Calculated properties

Within PBEsol, ScZnAgSe3 in Cm (remark: without LO-TO splitting) is found to have an ω_max(Γ) of 293 cm^-1. CsClF6 in R-3 was studied in r2SCAN+D3(BJ)-ATM (remark: without LO-TO splitting), where its ω_max(Γ) equals 578 cm^-1. Mg2PN3 in Cmc21 was studied in r2SCAN+D4 (remark: without LO-TO splitting), where its ω_max(Γ) equals 1010 cm^-1. CdLaIn4 in P4/mmm was studied in PET-OMAD-S (machine-learned potential) (remark: without LO-TO splitting), where its ω_max(Γ) equals 134 cm^-1. Within SevenNet-0 (machine-learned potential), Ag2CuAsSe4 in I-4 (remark: without LO-TO splitting) is found to have an ω_max(Γ) of 204 cm^-1. Within HSE06, NiGe (nickel monogermanide) in Pmmn (on the lattice of NiSi) (remark: without LO-TO splitting) is found to have an ω_max(Γ) of 334 cm^-1. Within MACE-MPA-0 (machine-learned potential), MoZrSi4C6 in Pmm2 (remark: without LO-TO splitting) is found to have an ω_max(Γ) of 788 cm^-1. GaTi2LaC in P4/mmm was studied in HSE06 (remark: doubtful: the cells may be in different spin or electronic states, so their differences needn't come from the stated change; without LO-TO splitting), where its ω_max(Γ) equals 471 cm^-1. InGaTe2 in P3m1 (+2.4% biaxial strain in the (0001) plane) was studied in r2SCAN+D3(BJ) (remark: without LO-TO splitting), where its ω_max(Γ) equals 241 cm^-1. Within r2SCAN+D3(BJ), Ag2RbCsSe2 in P4mm (remark: without LO-TO splitting) is found to have an ω_max(Γ) of 138 cm^-1. Within r2SCAN, NaCl-type cadmium(II) selenide (+1.2% biaxial strain in the (110) plane) (remark: without LO-TO splitting) is found to have an ω_max(Γ) of 91 cm^-1. In the lab, unstrained CdSe (wurtzite, P63mc) shows a zone-centre TO phonon of 172 cm⁻¹ (E1 (E perpendicular to c)). Within r2SCAN, Y2InCu3O6 in C2/m (at 8 GPa) (remark: without LO-TO splitting) is found to have an ω_max(Γ) of 719 cm^-1. AlIn3NSb3 in Amm2 was studied in r2SCAN (remark: without LO-TO splitting), where its ω_max(Γ) equals 447 cm^-1. Sc2PSb in P4/mmm was studied in r2SCAN (remark: without LO-TO splitting), where its ω_max(Γ) equals 286 cm^-1. Al3In2As5 in I-4m2 (at 3 GPa) was studied in r2SCAN (remark: without LO-TO splitting), where its ω_max(Γ) equals 389 cm^-1. Within PBEsol, Cu2MgGeTe4 in I-42m (+4.5% biaxial strain in the (001) plane) (remark: without LO-TO splitting) is found to have an ω_max(Γ) of 229 cm^-1. Within rVV10, ZrPt2S6 in C2/m (remark: without LO-TO splitting) is found to have an ω_max(Γ) of 327 cm^-1. Within r2SCAN, delta-AuSn in P63/mmc (+0.5% uniaxial strain along [11-20]) (remark: doubtful: the k-mesh, or the interpolation on it, may be too coarse; without LO-TO splitting) is found to have an ω_max(Γ) of 156 cm^-1. Within PET-MAD-S 1.6 (machine-learned potential), Pd2NbTa in P4mm (remark: without LO-TO splitting) is found to have an ω_max(Γ) of 221 cm^-1. BiFeLa3 in R3m (+2% biaxial strain in the (0001) plane, other dimensions held) was studied in r2SCAN (remark: without LO-TO splitting), where its ω_max(Γ) equals 136 cm^-1. Co4GaAlSn2 in Pmmm was studied in HSE12s (remark: doubtful; without LO-TO splitting), where its ω_max(Γ) equals 315 cm^-1. MoBr6 in P-31m (at 4.5 GPa) was studied in rVV10 (remark: without LO-TO splitting), where its ω_max(Γ) equals 238 cm^-1. BeTe in P42/mnm (+1% uniaxial strain along [110]) was studied in r2SCAN (remark: without LO-TO splitting), where its ω_max(Γ) equals 502 cm^-1. Experiment gives BeTe (F-43m) a highest zone-centre phonon of 461 cm⁻¹ (film, Raman scattering). Al5N2P3 in R3m (-1.6% uniaxial strain along [11-20]) was studied in PBEsol (remark: without LO-TO splitting), where its ω_max(Γ) equals 695 cm^-1. Within SevenNet-0 (machine-learned potential), rutile niobium(IV) oxide in P42/mnm (at 2.5 GPa) (remark: without LO-TO splitting) is found to have an ω_max(Γ) of 621 cm^-1. Within PBEsol, Au4NaRbP2 in I-4 (remark: without LO-TO splitting) is found to have an ω_max(Γ) of 473 cm^-1. Within PBEsol, TaZrZn in Cmme (remark: without LO-TO splitting) is found to have an ω_max(Γ) of 199 cm^-1. Within SevenNet-l3i5 (machine-learned potential), Rh3Cd2Sb in P-3m1 (on the lattice of Rh3Zn2Sb) (remark: without LO-TO splitting) is found to have an ω_max(Γ) of 232 cm^-1. SiGeO4 in P1 (at 6 GPa) was studied in r2SCAN (remark: without LO-TO splitting), where its ω_max(Γ) equals 1123 cm^-1. Within PET-OMat-S (machine-learned potential), IrMn2Ge in P4/mmm (remark: without LO-TO splitting) is found to have an ω_max(Γ) of 266 cm^-1. Within PBEsol, RaCd2Sb2 in P-3m1 (on the lattice of RaCd2As2) (remark: without LO-TO splitting) is found to have an ω_max(Γ) of 180 cm^-1. CdAl2Te4 in I422 was studied in PET-OMAD-S (machine-learned potential) (remark: without LO-TO splitting), where its ω_max(Γ) equals 328 cm^-1.